DFT results

wurtzite MgO (space group P63mc); r2SCAN meta-GGA; elastic constant C44 65.04 GPa; Poisson's ratio (Hill average) 0.326; longitudinal speed of sound in a polycrystal 8.053 km/s; transverse speed of sound in a polycrystal 4.092 km/s; elastic Debye temperature 600.0 K [expt.: MgO (Fm-3m): Poisson's ratio 0.18 (298 K), transverse speed of sound 5.76 km/s (293 K), Debye temperature 946 K (calorimetric, low-temperature limit); MgO (rock salt, Fm-3m): longitudinal speed of sound 9.709 km/s (293 K, Hill average of single-crystal constants, resonance)]
Ag<sub>2</sub>AlFeS<sub>4</sub> (space group I-4, no. 82); SevenNet-l3i5 (machine-learned potential); elastic constant C44 18.93 GPa; highest zone-centre vibration of the computed cell 378.0 cm⁻¹; Poisson's ratio (Hill average) 0.372; longitudinal speed of sound in a polycrystal 4.335 km/s; transverse speed of sound in a polycrystal 1.956 km/s; elastic Debye temperature 234.9 K
Ca2Eu2As2O (space group I4/mmm), 1 + 1 superlattice; SevenNet-0 (machine-learned potential); elastic constant C44 14.42 GPa; highest zone-centre vibration of the computed cell 299.7 cm⁻¹; Poisson's ratio (Hill average) 0.309; longitudinal speed of sound in a polycrystal 3.897 km/s; transverse speed of sound in a polycrystal 2.047 km/s; elastic Debye temperature 236.1 K
Cs2Al2BiAsH2 (space group P3m1), 1 + 1 superlattice; PET-MAD-S 1.6 (machine-learned potential); elastic constant C44 19.18 GPa; Poisson's ratio (Hill average) 0.264; longitudinal speed of sound in a polycrystal 3.348 km/s; transverse speed of sound in a polycrystal 1.897 km/s; elastic Debye temperature 208.4 K
YLuH<sub>2</sub>ClI<sub>3</sub> (space group P3m1, no. 156), 1/1 superlattice; MACE-MPA-0+D3(BJ) (machine-learned potential); elastic constant C44 9.56 GPa; highest zone-centre vibration of the computed cell 1032 cm⁻¹; Poisson's ratio (Hill average) 0.224
BeHgSiGeAs<sub>4</sub> (space group I-4, no. 82), 1/1 superlattice; MACE-MPA-0 (machine-learned potential); elastic constant C44 36.89 GPa; highest zone-centre vibration of the computed cell 463.4 cm⁻¹; Poisson's ratio (Hill average) 0.315; longitudinal speed of sound in a polycrystal 4.315 km/s; transverse speed of sound in a polycrystal 2.243 km/s; elastic Debye temperature 264.2 K
Pd<sub>2</sub>Pt<sub>2</sub>NiCu<sub>3</sub> (space group P4/mmm, no. 123), 2/2 superlattice; DFT (PBEsol); elastic constant C44 111.9 GPa; Poisson's ratio (Hill average) 0.351; longitudinal speed of sound in a polycrystal 4.735 km/s; transverse speed of sound in a polycrystal 2.269 km/s; elastic Debye temperature 322.8 K
InBiTe2 (space group R-3m); BLYP; elastic constant C44 15.39 GPa; Poisson's ratio (Hill average) 0.218; longitudinal speed of sound in a polycrystal 2.548 km/s; transverse speed of sound in a polycrystal 1.529 km/s; elastic Debye temperature 148.7 K
Y<sub>2</sub>H<sub>2</sub>ClI<sub>3</sub> (space group P3m1, no. 156); MACE-MPA-0+D3(BJ) (machine-learned potential); elastic constant C44 8.44 GPa; Poisson's ratio (Hill average) 0.225
MgYCuAsP (space group P3m1), 2 + 2 superlattice; DFT (PBEsol) (remark: doubtful: differences from other cells or methods may come from unequal k-meshes, smearings or other settings); elastic constant C44 43.75 GPa
Rb<sub>2</sub>Pb<sub>2</sub>AsBi (space group P3m1, no. 156); PET-MAD-S 1.6 (machine-learned potential); elastic constant C44 14.63 GPa; highest zone-centre vibration of the computed cell 154.9 cm⁻¹; Poisson's ratio (Hill average) 0.255; longitudinal speed of sound in a polycrystal 2.445 km/s; transverse speed of sound in a polycrystal 1.401 km/s; elastic Debye temperature 136.8 K
BaSi<sub>2</sub> (barium disilicide) (space group P6/mmm, no. 191); PET-OMAD-S (machine-learned potential); elastic constant C44 42.80 GPa; Poisson's ratio (Hill average) 0.351; longitudinal speed of sound in a polycrystal 4.043 km/s; transverse speed of sound in a polycrystal 1.938 km/s; elastic Debye temperature 223.6 K [expt.: BaSi2 (Pnma): longitudinal speed of sound 4.1 km/s (measured sound velocity), Debye temperature 260 K]
NbSe2H (space group R3m); SevenNet-0+D3(BJ) (machine-learned potential); elastic constant C44 10.36 GPa; highest zone-centre vibration of the computed cell 791.3 cm⁻¹; Poisson's ratio (Hill average) 0.376
FrZnAs (space group P-6m2, no. 187); r2SCAN meta-GGA; elastic constant C44 13.18 GPa; Poisson's ratio (Hill average) 0.233; longitudinal speed of sound in a polycrystal 3.120 km/s; transverse speed of sound in a polycrystal 1.842 km/s; elastic Debye temperature 191.9 K
Zr<sub>3</sub>Cu<sub>2</sub>In (space group P4/mmm, no. 123); PET-MAD-S 1.6 (machine-learned potential); elastic constant C44 48.90 GPa; highest zone-centre vibration of the computed cell 188.8 cm⁻¹; Poisson's ratio (Hill average) 0.382; longitudinal speed of sound in a polycrystal 4.166 km/s; transverse speed of sound in a polycrystal 1.819 km/s; elastic Debye temperature 230.5 K
K<sub>2</sub>Na<sub>2</sub>PoTe (space group P4/nmm, no. 129), 2/2 superlattice; PET-MAD-S 1.6 (machine-learned potential); elastic constant C44 9.14 GPa; Poisson's ratio (Hill average) 0.259; longitudinal speed of sound in a polycrystal 2.908 km/s; transverse speed of sound in a polycrystal 1.659 km/s; elastic Debye temperature 166.9 K